When Lu7Nb8AlC16 [P-1] (non-spin-polarized) is calculated with r2SCAN, the mean atomic volume is 12.3 Å³/atom.
When a (150)-oriented surface of Ti3MoRe2 [Cmmm] is calculated with r2SCAN, the γ_surf is 2.69 J m-2.
We ran r²SCAN+U+rVV10 on the (210) surface of rutile MoO2 [P42/mnm] and found that its γ_surf is 1.69 J m-2.
When a (31-2)-oriented surface of Sc5AsS4 [C2/m] is calculated with r2SCAN, the adsorption energy of intact NH3 (r²SCAN) is -0.91 eV.
When beta-LuAlB4 is calculated with r²SCAN+rVV10, the mean atomic volume is 9.7 Å³/atom. In the lab, LuAlB4 (Cmmm) shows a volume of 9.88 Å³/atom (298 K, diffraction).
We ran r2SCAN on Fe4Ni [I4/m] and found that its incompressibility is 185 GPa. Experiment gives Fe0.8Ni0.2 (alloy, ε (hcp), P63/mmc) a bulk modulus of 171.8 GPa (high-pressure phase, extrapolated to zero pressure, diamond-anvil XRD).
When a (001)-oriented surface of Tl4PbTe3 [I4/mcm] is calculated with r2SCAN, the VBM depth below vacuum is 4.50 eV.
We ran r2SCAN on Sr2CaO3 [Fddd] and found that its elongation of the equilibrium crystal shape is 1, its flatness of the Wulff polyhedron is 1.005, its relative area of the most exposed facet family in the Wulff construction is 67 %, its area-weighted mean surface energy from the Wulff construction is 0.64 J m-2, its E_form (5 nm NP) is -2.944 eV atom⁻¹ and its sphericity of the Wulff shape is 0.81.
We ran r2SCAN on a (112)-oriented surface of Nd2Co2Ga [Immm] and found that its workfunction is 3.13 eV.
When Ba3Cd2Sn3 [Cmcm] is calculated with r2SCAN, the crystallographic density D_x is 6.07 g/cm^3, the formation energy with respect to competing phases is 19 meV per atom, the E_coh is 2.93 eV atom⁻¹ and the DOS at the Fermi level is 0.03 per eV per atom.
We ran r2SCAN on a (110)-oriented surface of Be4TeO7 [F-43m] and found that its VBM depth below vacuum is 7.93 eV.
When a (023)-oriented surface of Er4AlS2 [Cmcm] is calculated with r2SCAN, the γ_surf is 1.07 J m-2.
We ran HSE06 on Ga2AlAsTe3 [Cc] and found that its magnetic moment per atom is 0.00 Bohr magnetons per atom.
We ran the study of a defect (r²SCAN, against HSE06's band edges) on interstitial lithium (Li_i) in cadmium oxide [Fm-3m] and found that its E_form (mid-gap Fermi level, growth conditions favoring the defect) is 0.18 eV and its ΔE_f of the interstitial (E_F at mid-gap, μ of the pure element) is -1.54 eV.
We ran r2SCAN on HgAl2Te4 [I-4] and found that its magnetic moment per atom is 0.00 Bohr magnetons per atom.
We ran r2SCAN on K2NiF4-type Ba2RuO4 [I4/mmm] and found that its mean atomic volume is 15.3 Å³/atom.